Simulation summary

compound; symmetry; system; theory; result; measured
K8Li8Cd3S11; I-4m2; compare: mixture; PBE; "PBE-optimized volume 22.73 Å3/atom; formation energy ΔE_f at the Perdew–Burke–Ernzerhof level -1.114 eV/atom"; -
Cd2CaP2; P-3m1, trigonal; -; HSE06; "computed min. direct gap 1.59 eV; crystallographic density D_x 4.83 g/cm^3; energy relative to the most stable decomposition products -104 meV atom⁻¹"; band gap 1.58 eV (powder, photoluminescence), density 4.87 g/cm³ (CaAl2Si2 type, X-ray density, X-ray diffraction)